* Mn₂AuPd in Pmmm, #47: PBE formation energy from the elements -0.18 eV per atom
* BaCaLuAsO₆ in F4̄3m, #216: MACE-MPA-0 (machine-learned potential) formation energy from the elements -2.73 eV per atom
* Ge₅SiN₈ in I4̄, #82: rev-vdW-DF2 formation energy from the elements -0.24 eV per atom
* perovskite CdTiO₃ in Pnma, #62: PBEsol formation energy from the elements -2.34 eV per atom; vs observed: CdTiO3 (R-3): formation enthalpy = -1231 kJ/mol, or -2.551 eV/atom (298 K, Barin's thermochemical tables)
* Pt5NiGe3Si in Amm2: MACE-MPA-0 (machine-learned potential) formation energy from the elements -0.47 eV per atom
* BaPbTi₂O₆ in P4/mmm, #123: PBEsol formation energy from the elements -2.81 eV per atom
* wurtzite SiGe in P63mc: SCAN (remark: doubtful: it includes the strain energy of another functional's geometry) formation energy from the elements 0.05 eV per atom
* GeTe in F4̄3m, #216: PW91 formation energy from the elements 0.16 eV per atom; vs observed: GeTe (R3m): formation enthalpy = -7.8 kcal/mol (298 K)